DFT results

stishovite (silicon(IV) oxide) (P42/mnm) by DFT-PBEsol -> elastic stiffness constant C44 240.5 GPa, ν_VRH 0.210, longitudinal wave speed c_L in a polycrystal 11.67 km s⁻¹, transverse acoustic velocity v_T in polycrystalline form 7.068 km s⁻¹, Debye temperature Θ_D from the average sound velocity 1169 K [expt.: C44 252 GPa (stishovite (rutile structure), 298 K), Poisson's ratio 0.204 (ultrasonic sound velocities), longitudinal speed of sound 11.78 km/s (polycrystal, ultrasonic), transverse speed of sound 7.36 km/s (stishovite, 298 K, isotropic average from elastic moduli), Debye temperature 1217 K (stishovite, from elastic constants, from room-temperature mean sound velocity)]
monoclinic MgNi2O3 (C2/m) by WC -> net magnetic moment μ 0.00 μB/atom
orthorhombic Nb3TiCN2 (Immm) by HSE03 -> DOS within ~0.2 eV of E_F 0.409 states/eV per atom
tetragonal Cd5Cu (P4/mmm) by DFT-r2SCAN -> density ρ 8.818 g/cm3, mean distance to the closest neighbouring atom 2.922 angstrom, unit-cell parameter a 3.093 angstrom, c lattice constant 12.31 angstrom, average distance from the Cd site to its 12 nearest neighbors 3.069 angstrom